PBEsol gives PtIr3Ge2Si2 [Pm, No. 6] a volume of 15.0 Å³/atom.
MACE-MPA-0 (machine-learned potential) gives Sn2GeSiO8 [Pmmm] a volume of 10.8 Å³/atom.
revTPSS gives rock-salt MgSe [Fm-3m] a volume of 20.6 Å³/atom.
PBE+rVV10L+U gives tungsten(VI) oxide (WO3) [P21/c, No. 14] a volume of 13.6 Å³/atom. In the lab, WO3 (P4/nmm) shows a volume of 13.83 Å³/atom (diffraction).
SevenNet-0 (machine-learned potential) predicts that CrPd3Co2O6 [C2/m] has a volume of 12.0 Å³/atom.
r2SCAN predicts that BaSrTiSnO6 [I-4, No. 82] has a volume of 13.0 Å³/atom.
r2SCAN gives Si5GeN8 [I-4, No. 82] a volume of 9.8 Å³/atom.
MACE-MPA-0 (machine-learned potential) predicts that La2YScO6 [Pm, No. 6] has a volume of 16.9 Å³/atom.
LDA predicts that aluminum (Al) [I4/mmm, No. 139] has a volume of 15.8 Å³/atom. In the lab, Al (Fm-3m) shows a volume of 16.60 Å³/atom (diffraction).
PBE gives tetrapalladium sulfide (Pd4S) [P-421c, No. 114] a volume of 15.2 Å³/atom.
EAM (force field) gives Fe3CoPtNi [P3m1, No. 156] a volume of 11.5 Å³/atom.
PBE+D3 predicts that bismuth telluride chloride (BiTeCl) [P63mc, No. 186] has a volume of 33.5 Å³/atom.
PBEsol gives cubic strontium fluoride [Fm-3m, No. 225] a volume of 15.9 Å³/atom. Experiment gives it a volume of 15.54 Å³/atom (diffraction).
r2SCAN gives AlInGaSb3 [P1, No. 1] a volume of 31.0 Å³/atom.
PBE+D3(BJ) gives tantalum tetrachloride (TaCl4) [C2/m, No. 12] a volume of 24.2 Å³/atom. As measured, it has a volume of 24.57 Å³/atom (diffraction).
r2SCAN gives AgSbS3 [C2/m, No. 12] a volume of 25.8 Å³/atom.
PET-MAD-S 1.6 (machine-learned potential) predicts that HfTaTi2Ge4Si4 [C222] has a volume of 15.5 Å³/atom.
MACE-MPA-0+D3(BJ) (machine-learned potential) gives In2Al3Ga5N10 [Pm, No. 6] a volume of 9.7 Å³/atom.
PBE predicts that Hf3ZrCN3 [R3m, No. 160] has a volume of 12.1 Å³/atom.
PBEsol gives fcc Ir [Fm-3m] a volume of 14.1 Å³/atom. As measured, it has a volume of 14.15 Å³/atom (diffraction).
r2SCAN predicts that delafossite LaCuO2 has a volume of 18.1 Å³/atom. Experiment gives it a volume of 18.10 Å³/atom (diffraction).
r2SCAN predicts that GaIn2P2As [Cm, No. 8] has a volume of 24.7 Å³/atom.
PBEsol predicts that epsilon-indium(III) sulfide has a volume of 21.9 Å³/atom. In experiments on it, the volume is 21.83 Å³/atom (diffraction).
SevenNet-l3i5 (machine-learned potential) gives silicon carbide (SiC) [P-6m2, No. 187] a volume of 11.3 Å³/atom. As measured, SiC (24-layer polytype, R3m) has a volume of 10.37 Å³/atom (diffraction).